rhombohedral NaLi2BiI6 (R3, No. 146), (0001) biaxial strain, ε = -1.5%
functional: GGA-PBEsol
volume: 33.8 Å³/atom

trigonal FrK2F3 (P-3m1, No. 164), uniaxial [0001] strain of +2.4%
functional: r2SCAN meta-GGA
volume: 22.2 Å³/atom

tetragonal NbCuAl (P4/nmm, No. 129)
functional: r2SCAN meta-GGA
volume: 15.3 Å³/atom

monoclinic Li2PbO3 (C2/c, No. 15)
functional: PET-OMAD-S (machine-learned potential)
volume: 12.7 Å³/atom

orthorhombic Be4ZrTi (Immm, No. 71), (001) biaxial strain, ε = -0.5%
functional: HISS
volume: 12.2 Å³/atom

hexagonal Na2SeS (P6_3mc, No. 186)
functional: LAK
volume: 23.4 Å³/atom

Ti4Si3Ge (Cm)
functional: PET-MAD-S 1.6 (machine-learned potential)
volume: 15.1 Å³/atom

stibnite Sb2S3, uniaxial [001] strain of +2%
functional: r2SCAN+D3(BJ)
volume: 24.9 Å³/atom
measured: unstrained Sb2S3 (Pnma): volume = 24.16 Å³/atom (diffraction)

trigonal Mg3HgZn4S8 (P3m1, No. 156)
functional: r2SCAN meta-GGA
volume: 21.5 Å³/atom

hexagonal MoAs (P-6m2, No. 187), uniaxial [0001] strain of -3%
functional: r2SCAN meta-GGA
volume: 16.0 Å³/atom

PbZnSeTe (R3m)
functional: B3LYP+SOC
volume: 35.7 Å³/atom

monoclinic Ir2Rh2Cu (Cm, No. 8), external pressure of 20 GPa
functional: SG4
volume: 12.6 Å³/atom

GaAl4N2As3 (R3m), +1.5% biaxial strain in the (0001) plane
functional: GGA-PBEsol
volume: 17.8 Å³/atom

rhombohedral InAl4PAs4 (R3m, No. 160), uniaxial [0001] strain of -1.5%
functional: SevenNet-l3i5 (machine-learned potential)
volume: 23.9 Å³/atom

tetragonal MgCd4O5 (I-4, No. 82), uniaxial [001] strain of -2.25%
functional: r2SCAN+D4
volume: 15.1 Å³/atom

cubic Co3Al (Pm-3m, No. 221)
functional: PET-OMat-S (machine-learned potential)
volume: 11.4 Å³/atom